DFT results

Q: What does LDA give for a neutral hydrogen interstitial in NiPtF6 in R-3, no. 148 (supercell of 32 atoms)?
A: The net spin magnetic moment per cell is 7.001 μ_B and the maximum site-projected spin moment is 1.520 μ_B.

Q: What does vdW-DF-cx give for boron replacing carbon in Ti2CN in R-3m, no. 166 (1 in every 7 substituted) (remark: doubtful: it includes the strain energy of another functional's geometry)?
A: The energy of substitution is 1.02 eV.

Q: What does PBEsol give for ordered In0.5Al0.5P0.25As0.75 in Cm, no. 8?
A: The minimum distance between any two atoms is 2.416 Å.

Q: What does r²SCAN+rVV10 give for a 2D sheet of ordered ThSe0.5S2.5 in Pm, no. 6 (1L) (remark: doubtful)?
A: The E_vac − E_CBM is 4.41 eV.

Task: estimate the r2SCAN result for CaZn2Sb2(10-11) in P-3m1, no. 164 (6.9-Å-thick slab).
Answer: E_vac − E_CBM 3.61 eV

Q: What does rev-vdW-DF2 give for a sheet of SnO in Pmn21 (4 layers)?
A: The cleavage energy is 0.31 J m-2.

Task: estimate the PBE result for Ge substituting for Si (next to 2 Si, 4 Ti and 3 Zr) in ZrTiSi2 in Pmn21 (1 in 16) (remark: doubtful: it includes the strain energy of another functional's geometry).
Answer: energy of substitution 0.43 eV

Q: What does PBE give for a neutral missing zinc atom in Zn4SO3 in P-43m, no. 215 (supercell of 32 atoms)?
A: The average outward displacement of the defect's nearest neighbors is 0.124 Å and the largest displacement of a host atom is 0.415 Å.

Task: estimate the PBE+D3(BJ) result for a 2D sheet of ordered Hf0.5Ti0.5SeTe in P2/m, no. 10 (1L).
Answer: electron work function 4.90 eV

Q: What does HSE06@PBE give for ordered W0.75Mo0.25SSe in Pm, no. 6?
A: The theoretical maximum gap around the Fermi energy is 1.228 eV and the theoretical energy of the lowest unoccupied state relative to the highest occupied state is 1.228 eV.

Task: estimate the PBEsol result for ZrMoP(10-10) in P-62m, no. 189 (6.0-Å-thick slab).
Answer: electron work function 3.88 eV

Q: What does PBE give for chlorine replacing oxygen (next to 3 La and 1 Lu) in La2Y2Lu2O9 in P3m1, no. 156 (1 in every 27 substituted)?
A: The net spin magnetic moment per cell is 1 μ_B and the maximum site-projected spin moment is 0.077 μ_B.

Q: What does PBEsol give for HfTi2Si3O12 in P1, no. 1?
A: The calculated density is 3.106 g cm⁻³, the average nearest-neighbor distance ⟨dNN⟩ is 1.681 Å, the cell parameter a is 5.423 Å, the lattice parameter b is 5.860 Å, the cell length c is 9.269 Å and the mean interatomic distance between titanium and its 4 nearest neighbouring atoms is 1.805 Å.

Task: estimate the PET-OMat-S (machine-learned potential) result for AgPb(110) in Pm-3m, no. 221 (15.5-Å-thick slab).
Answer: surface energy per unit area 0.30 J m-2

Task: estimate the r2SCAN result for a neutral missing palladium atom in LiPdGa2 in Fm-3m, no. 225 (supercell of 32 atoms).
Answer: average outward displacement of the defect's nearest neighbors -0.101 Å and largest displacement of a host atom 0.101 Å

Task: estimate the PBEsol result for Ru substituting for Co in TiCoSi in P-62m (16.7% Ru) (remark: doubtful).
Answer: net spin magnetic moment per cell 0.277 μ_B

Q: What does PBEsol give for indium replacing lead in PbSiC2 in P-4m2, no. 115 (1 in every 8 substituted)?
A: The theoretical maximum gap around the Fermi energy is 1.053 eV and the theoretical energy of the lowest unoccupied state relative to the highest occupied state is 0.000 eV.

Task: estimate the PBEsol result for NaBiSSe in R3m, no. 160 (remark: without LO-TO splitting).
Answer: top zone-centre optical mode 223 cm-1

Q: What does revPBE+D3(BJ) give for LiH2N in Fddd, no. 70?
A: The average volume per atom is 7.2 Å3/atom.
Measurements on LiH2N (I-4) find a volume of 8.15 Å³/atom (diffraction).

Q: What does PET-OMat-S (machine-learned potential) give for IrCoCdSi(110) in P4mm, no. 99 (4.0-Å-thick slab)?
A: The surface energy per unit area is 1.45 J m-2.

Task: estimate the LDA result for a film with its surfaces parallel to the (001) planes of In (thickness ~11 Å, Sn replacing the outermost In atoms) (remark: doubtful: the k-mesh, or the interpolation on it, may be too coarse).
Answer: N(E) within ~0.2 eV of EF 0.495 states/eV per atom

Q: What does PW91 give for a neutral native gallium interstitial in ordered Ga0.5Al0.5N in P3m1, no. 156 (supercell of 36 atoms) (remark: doubtful: the moment doesn't fit the electron count, so bands are partly filled on this k-mesh)?
A: The net spin magnetic moment per cell is 0.512 μ_B and the maximum site-projected spin moment is 0.070 μ_B.

Task: estimate the PET-OMat-S (machine-learned potential) result for PVO4 in I-4, no. 82.
Answer: C44 5.32 GPa

Task: estimate the PBE result for Au5CuSn6(10-10) in P-3m1, no. 164 (11.4-Å-thick slab).
Answer: electron work function 4.26 eV